Calculated properties

According to r2SCAN, hexagonal Mn₃Al₁₀ [P6₃/mmc] has a formation energy of -0.21 eV/atom. At the r2SCAN level, tetragonal iron monoaluminide [P4/mmm] shows a formation energy of -0.20 eV/atom. Measurements on FeAl (Pm-3m) find a formation enthalpy of -50 kJ/mol (thermochemical measurement). At the r2SCAN level, Ca2CuIn3 [Cm] shows a formation energy of -0.46 eV/atom. At the r2SCAN level, hexagonal FeGa₆Ge₂ [P-62m] shows a formation energy of 0.14 eV/atom. At the r2SCAN level, hexagonal CaRh₆Ge₃Sb [P-6m2] shows a formation energy of -0.66 eV/atom. At the r2SCAN level, monoclinic dialuminum triselenide [Cc] shows a formation energy of -1.01 eV/atom. When it is measured, the formation enthalpy is -569 kJ/mol, or -1.18 eV/atom (298 K, thermochemical tables). At the r2SCAN level, orthorhombic Fe₅CoAl₆ [Cmmm] (nonmagnetic calculation) shows a formation energy of -0.15 eV/atom. According to r2SCAN, orthorhombic magnesium diselenite [Pbcn] has a formation energy of -1.42 eV/atom. At the r2SCAN level, orthorhombic LaNi [Cmcm] (nonmagnetic calculation) shows a formation energy of -0.26 eV/atom. In experiments on LaNi (CrB type, Cmcm), the formation enthalpy is -49.6 kJ/mol. According to r2SCAN, orthorhombic La₂Rh₅B₄ [Fmmm] has a formation energy of -0.76 eV/atom. According to r²SCAN+U, delafossite LaCuO₂ [R-3m] has a formation energy of -2.57 eV/atom. At the r2SCAN level, monoclinic Sr₄Nb₅O₁₅ [C2/m] shows a formation energy of -3.12 eV/atom. According to r2SCAN, monoclinic Ni₅Ir [C2/m] has a formation energy of 0.01 eV/atom. According to r2SCAN, hexagonal Mg₁₅Si [P-6m2] has a formation energy of 0.03 eV/atom. At the SCAN level, orthorhombic Mn₅Ir [Cmmm] shows a formation energy of -0.24 eV/atom. According to r2SCAN, orthorhombic VCo₅ [Cmmm] has a formation energy of 0.00 eV/atom. According to r2SCAN, Ba4BiInO8 [Cmmm] has a formation energy of -2.37 eV/atom. At the r2SCAN level, orthorhombic Ba₃PdIn₂ [Pnma] shows a formation energy of -0.52 eV/atom. At the r2SCAN level, rhombohedral YFO [R-3c] shows a formation energy of -2.74 eV/atom. According to r²SCAN+rVV10, 1T-VSe2 [P-3m1] has a formation energy of -0.85 eV/atom. At the r2SCAN level, Na4SiO4 [P-1] shows a formation energy of -2.28 eV/atom. In experiments on Na4SiO4 (P-1), the formation enthalpy is -2083 kJ/mol (298 K). At the r2SCAN level, tetragonal Y₅AlSe₄ [I4/m] shows a formation energy of -1.72 eV/atom. At the r²SCAN+rVV10 level, zinc-blende indium monobismuthide shows a formation energy of -0.04 eV/atom. According to r2SCAN, orthorhombic ScCoSi [Pnma] has a formation energy of -0.79 eV/atom. According to r2SCAN, tetragonal CuCrZrSe₄ [P4₁22] has a formation energy of -1.03 eV/atom. At the r2SCAN level, PbMgO3 [R-3] shows a formation energy of -1.77 eV/atom. According to r2SCAN, wurtzite-stannite Cu2CdGeS4 [Pmn21] has a formation energy of -0.52 eV/atom. At the r²SCAN+U level, triclinic GeV₂O₆ [P-1] shows a formation energy of -2.22 eV/atom. According to rev-vdW-DF2, SnGeSe2 [Pmc21] has a formation energy of -0.35 eV/atom. At the r2SCAN level, tetragonal TiPt [P4/nmm] (nonmagnetic calculation) shows a formation energy of -0.84 eV/atom. At the r2SCAN level, HfTaV4 [F-43m] shows a formation energy of -0.02 eV/atom. At the r²SCAN+rVV10 level, Ba2SiSe3S [P21] shows a formation energy of -1.77 eV/atom.